Simulation summary

Task: estimate the PET-MAD-S 1.6+D3(BJ) (machine-learned potential) result for CO2 (P42/mnm, tetragonal).
Answer: elastic constant C44 8.14 GPa and Poisson's ratio (Hill) 0.293
In the lab, CO2 (Pa-3) shows a Poisson's ratio of 0.26 (80 K).

Task: estimate the DFT (r2SCAN) result for NaO3Ta (Pm-3m, cubic) (constrained to the NaUO3 lattice) (remark: doubtful).
Answer: conduction-band effective mass 0.50 m0

Q: What does rev-vdW-DF2 give for AlBr2I (C2/m, monoclinic)?
A: The formation energy is -1.24 eV per atom.

Task: estimate the DFT (PBEsol) result for MgCd2S3 (P3m1) (remark: without LO-TO splitting).
Answer: maximum zone-center phonon frequency (no LO-TO splitting) 355 1/cm

Q: What does hybrid DFT (HSE06) give for Rb3KIn4Bi4H4 (R3m)?
A: The conduction-band effective mass is 0.03 m0.

Q: What does DFT (r2SCAN) give for CdHgSe4Sn2 (P2/m, monoclinic) (constrained to the Sn2CdHgS4 lattice)?
A: The average nearest-neighbor distance is 2.887 Å and the mean distance between the selenium site and the 3 closest atoms is 2.677 Å.

Q: What does DFT (PBEsol) give for AgO2Y (P63/mmc, hexagonal)?
A: The G_Hill is 30.87 GPa, the E_Hill is 85.14 GPa, the elastic constant C11 is 177.6 GPa, the elastic constant C12 is 63.23 GPa and the elastic constant C13 is 83.06 GPa.

Task: estimate the MS0 result for CN3Zr4 (Cmmm, orthorhombic).
Answer: volume per atom 12.3 Å^3/atom